1. ScCoCuIn [F4̄3m, No. 216]: DFT (r2SCAN) (remark: doubtful: it includes the strain energy of another functional's geometry) E_f -0.27 eV/atom
2. Sr₂NiGe(112̄0) surface [R3m, No. 160], 10.5 Å thin film: DFT (LDA) computed energy band gap 0.00 eV
3. Rh6Al6SiGe2 [R-3]: DFT (r2SCAN) density of states within about 0.4 eV of the Fermi energy 0.381 states/eV per atom, energy of mixing ΔE_mix (reference states: Rh₂Al₂Si and Rh₂Al₂Ge, both in space group P3̄m1) 0.755 meV atom⁻¹
4. Np(100) surface [P4/nmm, No. 129], 6.8 Å thin film: r2SCAN+SOC vacuum work function 3.61 eV
5. Zr₃Se₂Te₄ [P3̄m1, No. 164], substitutional Bi impurity at the Se site (Bi_{Se}), substitution level 1/8: vdW-DF2 (remark: doubtful: it includes the strain energy of another functional's geometry) substitutional energy 2.57 eV
6. Mg4AuSn [R-3m], neutral Au interstitial, 24-atom cell: DFT-PBEsol density of states within about 0.4 eV of the Fermi energy 0.357 states/eV per atom
7. Hf₂ZrCoCu₂Al₃(110) surface [Amm2, No. 38], 3.7 Å thin film: WC (remark: doubtful: it includes the strain energy of another functional's geometry) surface energy 2.42 J/m^2
8. Sr2Ni2As2N [C2/m], (010) surface, 4.0 Å film: DFT (r2SCAN) vacuum work function 2.62 eV
9. BeHgZn2Te4 [I-4], Ga substituting for Zn (site 2 of 2), 1 in 10: DFT (r2SCAN) cell length a 6.138 Å, lattice parameter c 12.22 Å, ⟨d⟩ from the doped site to its 4 NNs 2.795 Å, volumetric strain based on volume per atom 1.107 %
10. L12 TaRh3 [Pm-3m], Mg substituting for Ta, 1 in 8: hybrid DFT (HSE06) substitutional energy 1.57 eV
11. In₆TeSe₂S₁₂ [I4/m, No. 87]: DFT (r2SCAN) atomic volume 25.4 Å^3/atom
12. 1T-PtSe2 [P-3m1]: HSE06+D3(BJ) (remark: doubtful: it relaxed to a cell whose proportions differ from the given one's by over 8%) density of states within about 0.4 eV of the Fermi energy 0.194 states/eV per atom
13. ScCo₆Ge₄Si₂(101̄1) surface [P6/mmm, No. 191], 3.7 Å thin film: hybrid DFT (HSE06) (remark: doubtful: it includes the strain energy of another functional's geometry) surface energy 1.88 J/m^2
14. Sc2O2ClBr [Pmm2], sheet, 3 layers: rVV10 energy of cleavage 0.27 J/m^2
15. LaPtGa₂Al(100) surface [Imm2, No. 44], 4.3 Å thin film: DFT (r2SCAN) average nearest-neighbor distance ⟨d_NN⟩ 2.597 Å, vertical distance between the film's topmost and bottommost nuclei 2.735 Å, shortest interatomic distance 2.450 Å
16. BaZn3Ga [I4mm], (100) surface, 4.5 Å film: DFT (LDA) density of states within about 0.2 eV of the Fermi energy 0.669 states/eV per atom
17. Ag₂SiTe₃(010) surface [Cmc2₁, No. 36], 7.6 Å thin film: WC computed lowest direct band-gap energy E_dir 1.112 eV
18. ScZr2Zn5 [I4/mmm], (100) surface, 11.1 Å film: hybrid DFT (HSE06) computed energy band gap 0.00 eV
19. PtPd3In4 [R-3m], neutral In vacancy (next to 5 Pd and 3 Pt), 32-atom cell: r2SCAN-L density of states within about 0.4 eV of the Fermi energy 0.358 states/eV per atom
20. Cs2S [Pnma], (010) surface, 13.2 Å film: HSE03 electron affinity 1.08 eV
21. KTlInTiCl₆ [R3, No. 146]: vdW-DF net magnetization 0.10 μ_B/atom
22. In₂Ga₄Te₃S₃ [Cm, No. 8]: HSE06+D3(BJ) computed lowest direct band-gap energy E_dir 1.887 eV, orientationally averaged effective hole mass (harmonic average) 0.672 m_e
23. YSc₂GaN₄ [R3m, No. 160], neutral Y-on-Sc antisite (Y_{Sc}) (site 3 of 4), 48-atom simulation cell, with respect to the elemental phases: r2SCAN+D3(BJ) defect formation enthalpy ΔH_f 0.58 eV
24. Ag₅In₂Sn₂(010) surface [P1̄, No. 2], 20.3 Å thin film: HISS computed energy band gap 0.00 eV
25. NaCl-type SnSe: PET-MAD-S 1.6 (machine-learned potential) compression modulus 50 GPa; vs experimental value: SnSe (Pnma): bulk modulus = 31 GPa (isothermal)
26. Y₂Pd₆B(101̄1) surface [R3̄m, No. 166], 9.7 Å thin film: r2SCAN+SOC vacuum work function 4.43 eV
27. InGaS₂(010) surface [C2/c, No. 15], 11.9 Å thin film: DFT (LDA) (remark: doubtful: it includes the strain energy of another functional's geometry) surface energy 0.33 J/m^2
28. C3NH5Br, I substituting for Br in a sheet, 25% I: DFT (r2SCAN) (remark: doubtful) ionization potential 6.73 eV
29. LaCoAl(100) surface [Pbcm, No. 57], 5.6 Å thin film: r2SCAN+rVV10 vacuum work function 2.22 eV
30. La₂Cu₃GaGe₄ [P4̄m2, No. 115], substitutional Pb impurity at the Ge site (Pb_{Ge}) (site 1 of 3), substitution level 1/16: r2SCAN+SOC density of states within about 0.4 eV of the Fermi energy 0.252 states/eV per atom
31. HfNbMnCo [F4̄3m, No. 216], neutral Mn-on-Co antisite (Mn_{Co}), 32-atom host supercell: DFT-PBEsol average outward displacement of the defect's nearest neighbors -0.011 Å, maximum displacement of a host atom from its unrelaxed position 0.030 Å
32. Mn₂Co₅Ni [I4/mmm, No. 139], substitutional vanadium impurity at the Mn site, substitution level 1/8: DFT (r2SCAN) (remark: doubtful) substitutional energy -0.16 eV